[r2SCAN] hcp Sc [P63/mmc]: elastic constant C33 = 98.08 GPa, elastic constant C44 = 26.95 GPa, ν_H = 0.277, v_L (polycrystal) = 5.618 km/s, polycrystalline transverse sound velocity = 3.122 km/s, elastic Debye temperature θ_D = 354.6 K; vs expt.: C33 107 GPa (single crystal), C44 27.7 GPa (295 K, measured values compiled by Hearmon), Poisson's ratio 0.279 (α), longitudinal speed of sound 5.57 km/s (polycrystal, transducer transit time), transverse speed of sound 3.07 km/s, Debye temperature 345.3 K
[r2SCAN] Th2InH4 [I4/mcm], cell parameters taken from Th2AlH4: elastic constant C33 = 243.5 GPa, elastic constant C44 = 70.88 GPa, ν_H = 0.244, v_L (polycrystal) = 4.602 km/s, polycrystalline transverse sound velocity = 2.679 km/s, elastic Debye temperature θ_D = 370.9 K
[r2SCAN] Cu2GaInO4 [P-3m1]: elastic constant C33 = 427.5 GPa, elastic constant C44 = 24.37 GPa
[r2SCAN] MgZn2O3 [P3m1]: elastic constant C33 = 237.0 GPa, elastic constant C44 = 37.88 GPa